At the vdW-DF3-opt2 level, BLiO₃Sr (P2₁/c, monoclinic) shows a volume per atom of 11.7 Å^3/atom. In the lab, BLiO3Sr (P21/c) shows a volume of 11.64 Å³/atom (diffraction).
At the PBEsol level, rhombohedral IKO₃ shows a volume per atom of 17.2 Å^3/atom. As measured, IKO3 (P1) has a volume of 17.78 Å³/atom (diffraction).
According to optB88-vdW, EuK₂Se₅Si (P2₁/c, monoclinic) has a volume per atom of 28.3 Å^3/atom. Experiment gives it a volume of 28.44 Å³/atom (171 K, diffraction).
According to r2SCAN0, rock-salt CoO (Fm-3m) has a volume per atom of 9.5 Å^3/atom. In the lab, it shows a volume of 9.65 Å³/atom (diffraction).
According to rev-vdW-DF2, BaO₆SrTi₂ (Fm3̄m, cubic) has a volume per atom of 12.4 Å^3/atom.
At the r2SCAN+D4 level, CrB-type PtZr shows a volume per atom of 19.0 Å^3/atom. In experiments on PtZr (Pm-3m), the volume is 18.13 Å³/atom (diffraction).
According to r2SCAN+U, monoclinic CuF₂ (P2₁/c, monoclinic) has a volume per atom of 11.4 Å^3/atom. Experimentally, it has a volume of 11.45 Å³/atom (diffraction).
At the optB88-vdW level, CuLaOSe (P4/nmm, tetragonal) shows a volume per atom of 18.3 Å^3/atom. Measurements on it find a volume of 18.19 Å³/atom (diffraction).
At the r2SCAN+D4 level, rock-salt CsH (Fm3̄m, cubic) shows a volume per atom of 31.3 Å^3/atom. Experiment gives it a volume of 32.40 Å³/atom (diffraction).
According to PBE0, Sn2P2Se6 (P21/c) has a volume per atom of 27.0 Å^3/atom. In experiments on it, the volume is 25.23 Å³/atom (diffraction).
According to PBE+D3, Ge₃Mo₅ (P6₃/mcm, hexagonal) has a volume per atom of 15.0 Å^3/atom.
At the r²SCAN level, fluorite-type CoSi₂ shows a volume per atom of 12.5 Å^3/atom. In the lab, CoSi2 (Fm-3m) shows a volume of 12.87 Å³/atom (diffraction).
At the r2SCANh level, Ba₂GaSe₄ (P2₁/c, monoclinic) shows a volume per atom of 31.1 Å^3/atom.
At the PBE0 level, δ-CsI₃Pb (Pnma, orthorhombic) shows a volume per atom of 47.3 Å^3/atom. Experiment gives it a volume of 44.51 Å³/atom (295 K, diffraction).
At the r2SCAN+rVV10 level, Pd2ZrIn (Fm-3m) shows a volume per atom of 17.6 Å^3/atom.
At the LAK level, CaWO4 (I41/a) shows a volume per atom of 13.2 Å^3/atom. When CaWO4 (I41/a) is measured, the volume is 13.03 Å³/atom (diffraction).
At the AM05 level, AlB2-type B₂U shows a volume per atom of 10.7 Å^3/atom. When it is measured, the volume is 11.28 Å³/atom (diffraction).
According to HSE06+D3, 211 MAX phase AlCTa₂ has a volume per atom of 13.7 Å^3/atom.
According to vdW-DF-cx, NdPO4 (P21/c) has a volume per atom of 12.2 Å^3/atom. As measured, it has a volume of 12.14 Å³/atom (diffraction).
At the B3LYP level, marcasite-type FeSe₂ shows a volume per atom of 17.7 Å^3/atom. Measurements on it find a volume of 16.52 Å³/atom (198 K, diffraction).
According to PBEsol, Fe2P-type GePd₂ has a volume per atom of 14.7 Å^3/atom.
According to vdW-DF2, Ni2ZrAl (Fm-3m) has a volume per atom of 15.2 Å^3/atom.
According to LAK, Ca₃LiO₆Os (R3̄c, rhombohedral) has a volume per atom of 12.4 Å^3/atom. Measurements on it find a volume of 12.17 Å³/atom (290 K, diffraction).
According to PBE+D3, EuSe₂ (I4/mcm, tetragonal) has a volume per atom of 24.8 Å^3/atom.
According to HSE06, alpha-Cl₆W has a volume per atom of 34.9 Å^3/atom. Experiment gives Cl6W (R-3) a volume of 25.50 Å³/atom (diffraction).
According to r2SCAN0, δ-MoN (P6₃mc, hexagonal) has a volume per atom of 9.9 Å^3/atom. Measurements on MoN (P63mc) find a volume of 10.01 Å³/atom (diffraction).
According to PET-OMATPES (a learned potential that was trained on r2SCAN), at its own relaxed structure and not DFT's, Cs2SO4 (Pnma) has a volume per atom of 20.2 Å^3/atom. In experiments on Cs2SO4 (Pnma), the volume is 20.00 Å³/atom (diffraction).
At the r2SCAN+rVV10 level, rock-salt ClK shows a volume per atom of 30.3 Å^3/atom. Measurements on it find a volume of 30.94 Å³/atom (diffraction).
At the OFR2 level, Heusler Co₂MnSi (Fm3̄m, cubic) shows a volume per atom of 10.8 Å^3/atom. Measurements on it find a volume of 11.09 Å³/atom (diffraction).
According to optB86b-vdW, ClO₃Rb (R3m, rhombohedral) has a volume per atom of 17.1 Å^3/atom. As measured, it has a volume of 17.51 Å³/atom (diffraction).
At the HSEsol level, CsErTe₃Zn (Cmcm, orthorhombic) shows a volume per atom of 34.9 Å^3/atom. Experiment gives it a volume of 35.01 Å³/atom (153 K, diffraction).
According to LAK, defect chalcopyrite In₂Te₄Zn has a volume per atom of 36.5 Å^3/atom.